| Compound | Space group | System | Functional | Remark | Theoretical band gap [eV] | experiment |
|---|---|---|---|---|---|---|
| 1T-tin diselenide | P-3m1 | two-dimensional (2D) nanosheet, 2L | r2SCAN+rVV10 | - | 0.91 | bulk SnSe2 (1T layered hexagonal (trigonal), P-3m1): band gap 1.0 eV (optical absorption) |
| Al6Cu2Ru (10-10) surface | P-3m1 | film thickness 14.1 Å | PBE | - | 0.00 | - |
| O8Ti3Zr | C222 | - | r2SCAN | - | 2.65 | - |
| Ga3AsP2 | Cmc21 | - | r2SCAN | - | 1.57 | - |
| AlB2-type VB2 | P6/mmm | (11-20) surface, 9.0 Å film | PBE | - | 0.00 | bulk VB2 (P6/mmm): band gap 0 eV (a metal, no gap) |
| chalcopyrite MgP2Sn | - | - | HSE06@PBE | - | 1.89 | - |
| AsIn3PSb (010) surface | Cm | film thickness 4.4 Å | PBEsol | - | 1.44 | - |
| B2 NiAl | Pm-3m | - | WC | - | 0.00 | band gap 0 eV (CsCl structure, metallic, no gap) |
| HfTiO4 | P-421m | (100) surface, 7.1 Å film | PBE | - | 2.53 | HfTiO4 (orthorhombic, Pbcn): optical gap 3.42 eV (nanostructure, nanocrystalline sputtered film, allowed indirect transition, optical transmission) |
| Ag3Zn (0001) surface | P6_3/mmc | film thickness 11.6 Å | LDA | - | 0.00 | - |
| CoNiSi2 | Pmc21 | (010) surface, 5.8 Å film | PBE | - | 0.00 | - |
| GaAlN2 | P3m1 | - | HSE06@PBE | - | 3.87 | - |
| AlB2 (aluminum diboride) | - | (10-11) surface slab, thickness: approx. 12 Å | PBE | - | 0.00 | - |
| zinc blende cadmium sulfide | F-43m | - | PBEsol+D3(BJ) | - | 1.27 | band gap 2.46 eV (zincblende, 298 K) |
| CoFeNi6Pd6V2 | I-42m | - | vdW-DF-cx | - | 0.00 | - |
| AlAs2Bi2Ga2In | Pm | - | HSE06 | doubtful: the step to a band edge, which was taken from another method's bands, may not hold here | 0.00 | - |